With DD-r2SCANH with spin-orbit coupling, we obtain for MgWN2 (R3m) a calculated electronic band gap of 1.63 eV.
Calculations on LaRhC2 (P41) with HSE06 yield a calculated electronic band gap of 0.21 eV.
With HSE06, we obtain for InGa2Te3 (C2/m) a calculated electronic band gap of 1.63 eV.
With HSE06, we obtain for sillimanite (Al2SiO5) (Pnma) a calculated electronic band gap of 7.07 eV. Experiment gives Al2SiO5 (Pnma) a band gap of 9.1 eV (single crystal, XPS valence edge plus core-level electron energy loss onset).
Calculations on ScIn2GaN4 (Pmn21) with G0W0 with spin-orbit coupling yield a calculated electronic band gap of 2.68 eV.
Calculations on Ge2Ir4O3 (P-1) (non-spin-polarized) with r²SCAN yield a calculated electronic band gap of 0.00 eV.
With G0W0 with spin-orbit coupling, we obtain for MgHgTe2 (I-42d) a calculated electronic band gap of 1.68 eV.
Calculations on Si5O9Te (P21) with r²SCAN yield a calculated electronic band gap of 3.60 eV.
Calculations on Be2SiC2 (P42/nmc) with r2SCAN+rVV10 yield a calculated electronic band gap of 1.19 eV.
With r²SCAN, we obtain for GaAl7Sb8 (P3m1) a calculated electronic band gap of 1.00 eV.
Calculations on Hf3SnO2(AsO4)4 (C2/m) with HSE06 yield a calculated electronic band gap of 4.96 eV.
With HSE06, we obtain for MgBeSi2As4 (I-4) a calculated electronic band gap of 1.79 eV.
With HSE06, we obtain for Ba12BiV7O32 (Cm) a calculated electronic band gap of 4.16 eV.
Calculations on Hf2Ta3C5 (C2/m) with r²SCAN yield a calculated electronic band gap of 0.00 eV.
With vdW-DF-cx, we obtain for Tl2S (R3m) a calculated electronic band gap of 0.00 eV. In experiments on Tl2S (R-3), the band gap is 1.2 eV.
With r²SCAN, we obtain for Ni3Sn2Sb (Immm) a calculated electronic band gap of 0.00 eV.